Computed values

formula	symmetry	system	method	remark	result	measured
InGaSe2	-	sheet	LDA	doubtful	ionization potential (IP) 5.88 eV	-
HfSiC2	#160	+1% biaxial strain in the (0001) plane	PBEsol	-	lattice parameter a 3.314 Å; unit cell dimension c 16.59 Å; crystal density 7.278 g/cm3; average nearest-neighbor distance 1.969 Å; shortest Hf–neighbor distance in the first coordination shell 2.100 Å; d_max from Hf to its first coordination shell 2.201 Å	-
WPt	P4/mmm	-1.5% uniaxial strain along [110]	revPBE+SOC	-	density of electronic states g(E) within roughly 0.2 eV on either side of the Fermi level 0.700 states/eV per atom; average electron speed at the Fermi level 4.419 10⁵ m/s	-
RhIn3	P42/mnm	-	LDA	-	lattice parameter a 6.929 Å; unit cell dimension c 7.051 Å; crystal density 8.778 g/cm3; average nearest-neighbor distance 2.626 Å	a = 6.983, c = 7.111 Å (single crystal, single-crystal XRD)